Calculated properties

FeNiB2 in Pmc21; DFT-PBE (remark: doubtful: it includes the strain energy of another functional's geometry); formation energy -0.32 eV per atom
ordered BaSe₀.₂₅S₁.₇₅ in P1, #1; DFT (LDA); longitudinal speed of sound in a polycrystal 3.819 km/s; transverse speed of sound in a polycrystal 1.772 km/s; elastic Debye temperature 196.3 K
ordered TiGe₀.₅Si₁.₅ in C2, #5, (100) surface plane, 8.4 Å thick; DFT-r2SCAN; work function 4.25 eV
InGaNAs in P3m1, (11-20) surface, 3.8 Å film; DFT-PBE; ionization potential 5.21 eV
GeSiCSn in P3m1, #156, (11-20) surface plane, 5.6 Å thick; PET-OMat-S (machine-learned potential); surface energy 0.88 J/m²
Bi4ZnCdS8 in I-4; DFT-PBE; formation energy -0.39 eV per atom
WSeTe in R3m, sheet, 2 layers; LDA (VWN); calculated band gap 0.76 eV
SrPtIn₂ in Cmcm, #63, (001) surface plane, 12.0 Å thick; DFT-PBE (remark: doubtful); density of states within about 0.2 eV of the Fermi level 0.575 states/eV per atom
cinnabar HgTe in P3₁21, #152, arsenic at the tellurium position (As_Te), sublattice concentration 1/12; PBE+D4; calculated widest gap near the Fermi level 0.322 eV; calculated gap between filled and empty levels 0.000 eV [experimental value: undoped HgTe (F-43m): band gap = 0.0 eV (300 K)]
Al2Si2O7 in C2/c, (001) surface, 13.2 Å film; HSE06@PBE; calculated smallest direct gap 6.622 eV
ordered Zr₀.₅Ti₀.₅O₂ in P2/c, #13; DFT-PBEsol; calculated smallest direct gap 2.823 eV [experimental value: Zr0.5Ti0.5O2 (alloy, Pbcn): band gap = 3.65 eV (diffuse reflectance at room temperature)]
Ge7Si5 in P3m1, Al substituting for Si (site 2 of 5), 1 in 15; TPSS; calculated widest gap near the Fermi level 0.312 eV; calculated gap between filled and empty levels 0.000 eV
L12 PdAu₃ in Pm-3m, #221; DFT-PBEsol; volume 16.6 Å³ per atom
K₃P in P6₃/mmc, #194, (0001) surface plane, 20.3 Å thick; DFT-PBE; electron affinity 1.86 eV
cubic InN; PW91; calculated band gap 0.00 eV [experimental value: band gap = 0.61 eV (zincblende, direct)]
GeSi₂N₄ in P2₁/m, #11, (010) surface plane, 4.4 Å thick; MACE-MPA-0 (machine-learned potential); surface energy 2.26 J/m²
ordered AlAs₀.₅Sb₀.₅ in P-4m2, #115, neutral aluminum antisite on the arsenic site (Al_As), calculated in a cell of 32 atoms; DFT-PBEsol; mean outward shift of the defect site's first shell of neighbours 0.080 Å; largest shift of a host atom 0.228 Å
WPt₆Al₆ in Cm, #8; DFT-PBE; density of states within about 0.4 eV of the Fermi level 0.401 states/eV per atom
PtPdSi in C2/m, #12, (010) surface plane, 7.9 Å thick; MACE-MPA-0 (machine-learned potential) (remark: doubtful); surface energy 1.32 J/m²
3C-SiC in F-43m, (110) surface, 6.2 Å film, hydrogen-capped; DFT (LDA); ionization potential 5.33 eV
MgO, (001) surface plane, 8.4 Å thick; DFT-PBEsol; calculated band gap 3.61 eV [experimental value: bulk MgO (Fm-3m): band gap = 7.7 eV (direct, optical)]
L12 AuCu₃; DFT-r2SCAN; density of states within about 0.2 eV of the Fermi level 0.289 states/eV per atom; mean Fermi velocity 9.000 10⁵ m/s
TiPtSi₂, (010) surface slab, around 13 Å in thickness, indices relative to the ordered structure's axes; DFT (LDA); density of states within about 0.2 eV of the Fermi level 0.523 states/eV per atom
In₃PSb₂ in I-4m2, #119, (100) surface plane, 4.5 Å thick; DFT-PBE; ionization potential 4.73 eV